DFT results

compound  space group  case  measured  theory  remark  result
NiRu  P4/mmm  -  -  PBEsol  -  electronic DOS in a window of about ±0.2 eV centered on the Fermi energy 1.321 states/eV per atom; mean Fermi velocity ⟨vF⟩ 3.864 10⁵ m/s; Hill-averaged shear modulus GH 134.5 GPa; modulus of elasticity (Hill average) 349.2 GPa; C11 443.9 GPa; C12 213.7 GPa
HfZr4N5  Immm  -  -  LDA (VWN)  -  electronic DOS in a window of about ±0.2 eV centered on the Fermi energy 0.317 states/eV per atom
lead zirconium oxide  P4mm  under biaxial strain of +3.6% in the (100) plane, other dimensions fixed  -  PBE  -  average electron effective mass 0.35 m₀
iron tetraboride  Pnnm  -  -  LDA  -  electronic DOS in a window of about ±0.2 eV centered on the Fermi energy 0.319 states/eV per atom
HfZr3O8  Pmmm  under 9 GPa  -  optB88-vdW  -  volume 11 Å³ per atom
tantalum monophosphide  P-6m2  -  -  PBE+rVV10L  -  density of states at the Fermi level 0.145 states/eV per atom
TiCo6Ge3Si3  P6mm  -  -  rSCAN  -  magnetic moment 0.1 μB/atom
elemental bismuth-IV  -  biaxial ε∥ = -1%, (001) plane  -  optB88-vdW  -  electronic DOS in a window of about ±0.2 eV centered on the Fermi energy 0.567 states/eV per atom
VNbS4  -  2D sheet, both in-plane lattice constants changed by +2%  -  SevenNet-0 (machine-learned potential)  -  strain energy 8.441 meV atom⁻¹; mean in-plane 2D stress (positive = tensile) 2.041 N/m
SiP  -  sheet, +1% biaxial strain in its plane  -  LAK  -  ionization potential 6.0 eV
Ba2NiB6O12  R-3  -  -  r2SCAN  -  magnetic moment 0.1 μB/atom
double perovskite Ba2CuWO6  -  -  -  PBEsol  -  electronic DOS in a window of about ±0.2 eV centered on the Fermi energy 0.133 states/eV per atom; DOS spin polarization near EF -19.36 %; highest spin moment of any atom 0.545 μ_B
RuCu3Al8  C2  -  -  PBEsol  -  ΔEf -0.2 eV/atom
InCuO  Pma2  -  -  rVV10  -  volume 18 Å³ per atom
SiO2  C2  -  SiO2 (amorphous): electron mass 0.5 m_e (film, tunnelling effective mass, thermally grown thin oxide, Fowler-Nordheim tunnelling)  r2SCAN  -  average electron effective mass 0.58 m₀
W4FeNiB4  C2/m  +3% biaxial strain in the (100) plane  -  PBE  -  electronic DOS in a window of about ±0.2 eV centered on the Fermi energy 0.410 states/eV per atom
W2Mo2SSe7  P3m1  -  -  GFN1-xTB (tight binding)  doubtful: it relaxed to a cell whose proportions differ from the given one's by over 8%  calculated energy band gap 1.0 eV
SbVBr8  P2  biaxial ε∥ = -3%, (010) plane  -  LDA  -  calculated energy band gap 0.2 eV
cubic perovskite PbSnO3  Pm-3m  at 2 GPa  PbSnO3 (Fd-3m) at ambient pressure: band gap 2.8 eV (powder, UV-vis diffuse reflectance)  HSE06@PBE  -  calculated Eg^dir 4.145 eV
rhombohedral BaTiO3  R3m  +2% uniaxial strain along [0001]  unstrained BaTiO3 (tetragonal, P4mm): band gap 3.2 eV (approximate)  r2SCAN  -  calculated energy band gap 3.2 eV
CsKClI  R3m  -  -  PBE  without LO-TO splitting  highest Γ-point phonon frequency 110 cm^-1
CsW2O6  Fd-3m  +2% biaxial strain in the (001) plane, other dimensions held  -  PBE  -  electronic DOS in a window of about ±0.4 eV centered on the Fermi energy 0.504 states/eV per atom; strain energy 10.59 meV atom⁻¹; direction-averaged in-plane stress σip (positive for tension) 5.524 GPa
Re4S4Se3Te  P3m1  -  -  PBE+D3(BJ)  -  ΔEf -0.2 eV/atom
Cd2Zn3SeTe4  R3m  under uniaxial strain of -2.4% in the [1-100] direction, other dimensions fixed  -  LDA  -  harmonic average of the effective mass of holes over crystal directions 0.212 m₀
InAlSb2  P3m1  on the lattice of GaAlSb2  -  r2SCAN  without LO-TO splitting  highest Γ-point phonon frequency 343 cm^-1
In2Hf2O7  Fd-3m  under 6 GPa  -  PET-OMAD-S (machine-learned potential)  -  volume 12 Å³ per atom
In3GaTe4  I-42m  -  -  LDA  -  cell parameter a 8.163 angstrom; c lattice constant 6.833 angstrom; D_calc 6.744 g/cm3; average nearest-neighbor distance 2.852 angstrom
Sc2B2SbP3  Fmm2  -  -  PBEsol  -  electronic DOS in a window of about ±0.2 eV centered on the Fermi energy 0.614 states/eV per atom
RuNiCo2  P4/mmm  -  -  PET-OMat-S (machine-learned potential)  -  Hill-averaged shear modulus GH 99.51 GPa; modulus of elasticity (Hill average) 250.7 GPa; C11 259.4 GPa; C12 131.2 GPa; C13 136.9 GPa; C33 237.6 GPa
rock salt lanthanum monoarsenide  -  biaxial ε∥ = -2.4%, (001) plane  unstrained LaAs (Fm-3m): volume 28.72 Å³/atom (diffraction)  CHGNet 0.3.0 (machine-learned potential)  -  volume 29 Å³ per atom
Hf4SSe7  Cm  -2.4% biaxial strain in the (100) plane  -  PBE+D3(BJ)  -  strain energy 13.99 meV atom⁻¹; direction-averaged in-plane stress σip (positive for tension) -3.635 GPa
zeta′-Ag2Ga  -  -  -  rev-vdW-DF2  -  ΔEf 0.0 eV/atom